Computed values

Pb3S3Se2Sn2 in R3m, rhombohedral / DFT-r2SCAN / lowest optical phonon at the zone centre (negative if imaginary): -39.62 cm⁻¹
NbPd4 in I4/m / DFT-PBEsol / volume: 15 Å³/atom
CsH4Rb3Se4 in P1, triclinic, [100] axis strained uniaxially by -2% / r2SCAN+D3(BJ)-ATM / mean electronic relative permittivity: 2.878 / long-wavelength refractive index (mean over directions): 1.696
CuInPt2 in Cmmm, orthorhombic / PET-MAD-S 1.6 (machine-learned potential) / formation energy: -0.4 eV/atom
Pd2Pt in Cmcm, orthorhombic, [001] axis strained uniaxially by -1.5% / AM05 / computed band gap: 0.0 eV
1T-tin diselenide / revM11 / computed band gap: 5.3 eV [expt.: band gap 1.0 eV (CdI2 type (C6), indirect)]
BrIS2V in P-1, triclinic / DD-PBE0+SOC / computed band gap: 1.8 eV
4H-silicon carbide, [11-20] axis strained uniaxially by +1.6% / MEAM (force field) / volume: 10 Å³/atom [expt.: unstrained SiC (R3m): volume 10.34 Å³/atom (diffraction)]
AlMoNbTi in P4mm, tetragonal / DFT-PBEsol (remark: without LO-TO splitting) / highest zone-center phonon: 312 cm-1
CaGeF6 in R-3 / HSEsol+SOC / elastic constant C33: 39.20 GPa / elastic constant C44: 22.86 GPa / Poisson's ratio (Hill average): -0.036 / longitudinal speed of sound in a polycrystal: 3.189 km/s / transverse speed of sound in a polycrystal: 2.294 km/s / elastic Debye temperature: 296.3 K
Mn5Os in Cmmm / DFT-PBEsol (remark: doubtful) / density of states within about 0.2 eV of the Fermi level: 1.207 states/eV per atom / spin polarisation near the Fermi level: -2.95 % / shear modulus (Hill average): 131.2 GPa / Young's modulus (Hill average): 316.7 GPa / largest spin moment on one atom: 1.511 μB / Poisson's ratio (Hill average): 0.207
AcAgKScSe4 in P2/m, monoclinic / MACE-MPA-0 (machine-learned potential) / volume: 28 Å³/atom
Sc3Pb2 in R-3m / PET-OMAD-S (machine-learned potential) (remark: without LO-TO splitting) / highest zone-center phonon: 256 cm-1
BaIn3Mg in I-4m2, tetragonal / SevenNet-0 (machine-learned potential) (remark: without LO-TO splitting) / highest zone-center phonon: 166 cm-1
Si2Sn in Imma, orthorhombic, under 1 GPa pressure / GFN1-xTB (tight binding) / volume: 24 Å³/atom
Ag2BC2 in I4/mmm / DFT-PBEsol / lowest optical phonon at the zone centre (negative if imaginary): 32.24 cm⁻¹
AlMg2Rh4Si in P4/mmm, tetragonal / DFT-PBEsol / volume: 13 Å³/atom
lithium (Li) in Im-3m, cubic, [001] axis strained uniaxially by +2.4% / DFT-HSE06 / computed band gap: 0.0 eV [expt.: unstrained Li (bcc, Im-3m): band gap 0 eV (a metal, no gap)]
Sb2S2Se in R-3m, at 4.5 GPa / r2SCAN+D3(BJ) / volume: 23 Å³/atom
Se2Te in C2/m, monoclinic, [001] axis strained uniaxially by -1% / optB86b-vdW (remark: doubtful: it relaxed to a cell whose proportions differ from the given one's by over 8%) / energy relative to the unstrained cell: 0.393 meV/atom / uniaxial stress, positive in tension: -0.482 GPa
MgTe4Zn3 in P-43m, cubic / DFT-PBEsol / highest zone-centre vibration of the computed cell: 276.1 cm⁻¹
AlHfIrRu in F-43m, cubic / r2SCAN+rVV10 / formation energy: -1.1 eV/atom
Ag3Cl6CuNa2 in C2, monoclinic / DFT-PBEsol / lattice constant a: 12.57 Å / lattice constant b: 6.023 Å / lattice constant c: 8.144 Å / density: 3.574 g/cm³ / mean distance to the nearest neighbour: 2.453 Å / β of the conventional cell: 103.3 °
B2Mn2Si in Cmmm, orthorhombic, biaxially strained by -1.6% in the (001) plane / WC / density of states within about 0.2 eV of the Fermi level: 0.512 states/eV per atom
BaGa2Mg4Sn in P4/mmm, tetragonal / PET-OMAD-S (machine-learned potential) / formation energy: -0.3 eV/atom
SSe7Sn3Zr in P3m1, trigonal / vdW-DF2 (remark: doubtful) / electron effective mass: 0.61 m_e
PdTa3 in Cmmm, orthorhombic / DFT-r2SCAN / transverse speed of sound in a polycrystal: 1.916 km/s / elastic Debye temperature: 249.5 K
Ga5PAs3Sb in Imm2 / DFT-r2SCAN / lattice constant a: 4.043 Å / lattice constant b: 4.044 Å / lattice constant c: 28.57 Å / density: 5.161 g/cm³ / mean distance to the nearest neighbour: 2.459 Å
AuCaSb in P63mc, hexagonal / PET-OMat-S (machine-learned potential) / shear modulus (Hill average): 23.75 GPa / Young's modulus (Hill average): 60.59 GPa / elastic constant C11: 115.2 GPa / elastic constant C12: 64.39 GPa / elastic constant C13: 26.48 GPa / elastic constant C33: 35.55 GPa
Co2NiW in P4/mmm, tetragonal / DFT-PBEsol / elastic constant C33: 436.9 GPa / elastic constant C44: 187.5 GPa / Poisson's ratio (Hill average): 0.284 / longitudinal speed of sound in a polycrystal: 6.123 km/s / transverse speed of sound in a polycrystal: 3.364 km/s / elastic Debye temperature: 497.6 K
InLi2Na3O4 in C2, monoclinic / DFT-HSE06 (remark: doubtful) / hole mass (harmonic mean over directions): 1.584 m_e
Ni2SnSb in P-6m2 / PET-OMat-S (machine-learned potential) / volume: 17 Å³/atom